Computed values

| Compound | Symmetry | Case | Functional | Remark | Result | experiment |
|---|---|---|---|---|---|---|
| CoSnS3 | R3c | spins alternating (0001) planes | PBE | - | density ρ 4.999 g/cm³; average nearest-neighbor distance 2.356 Å | - |
| Zr$_{3}$Mn$_{8}$Si | P3m1, no. 156 | uniaxially strained by +2.4% along [0001], zero transverse strain | PBEsol | doubtful | DOS near E$_{F}$ (about ±0.4 eV) 1.220 states/eV per atom; spin polarisation of the electronic states near the Fermi level 1.78 %; maximum local spin moment 0.995 μB; strain energy E$_{s}$ 6.546 meV atom⁻¹; uniaxial stress (tension positive) 6.871 GPa | - |
| GaB$_{5}$N$_{5}$P | P3m1, no. 156 | - | r2SCAN+D3(BJ) | - | enthalpy of formation -0.5 eV per atom | - |
| Mo$_{3}$FeN$_{4}$ | P2/m, no. 10 | -1.5% strain applied along the [010] axis | PBE | - | net magnetic moment μ 0.3 μB per atom | - |
| ScInAlN$_{3}$ | P3m1, no. 156 | - | LDA | doubtful | m$_{h}$* (harmonic average over directions) 0.706 m_0 | - |
| BaTaO$_{3}$ | Pm-3m, no. 221 | - | WC | - | cell volume per atom 13 Å3/atom | - |
| PtS2 | - | sheet, on the lattice of PtSe2 | HSEsol | - | CBM depth below vacuum 4.7 eV | - |
| Al2NP | P3m1 | on the lattice of Ga2NP | PBE | without LO-TO splitting | highest Γ-point phonon frequency 596 cm^-1 | - |
| calcite-type VBO$_{3}$ | R-3c, no. 167 | - | PBE | - | density ρ 4.005 g/cm³; average nearest-neighbor distance 1.518 Å; cell parameter a 4.637 Å; c-axis lattice parameter 14.66 Å; mean bond length between the V site and its 6 nearest neighbours 2.038 Å | a = 4.573, c = 14.32 Å (diffraction) |
| W$_{2}$Mo$_{2}$S$_{7}$Se | Pm, no. 6 | (001) in-plane biaxial strain of -2.4% | vdW-DF2 | - | computed energy band gap 1.0 eV | - |
| MoReSSe$_{3}$ | P3m1, no. 156 | under 4 GPa | PBE+D3(BJ) | - | cell volume per atom 18 Å3/atom | - |
| Mn2S3 | R-3c | - | LDA | not the ground state | computed energy band gap 0.0 eV | - |
| Pt$_{4}$Mn$_{3}$Al | Im-3m, no. 229 | - | r2SCAN | not the ground state | DOS near E$_{F}$ (about ±0.2 eV) 0.482 states/eV per atom; spin polarisation of the electronic states near the Fermi level -16.20 %; maximum local spin moment 4.099 μB | - |
| GaAl$_{3}$O$_{6}$ | R3, no. 146 | (0001) in-plane biaxial strain of +0.8% | PBE | - | computed energy band gap 4.4 eV | GaAl3O6 (alloy, R-3c): band gap 7.88 eV (film, XPS energy-loss onset) |
| Sn$_{5}$Ge$_{7}$ | P3, no. 143 | - | GFN1-xTB (tight binding) | - | compression modulus 65 GPa | - |
| CaHf$_{2}$W$_{2}$S$_{6}$ | P4/mmm, no. 123 | under 5 GPa | PBEsol | - | DOS near E$_{F}$ (about ±0.4 eV) 0.342 states/eV per atom | - |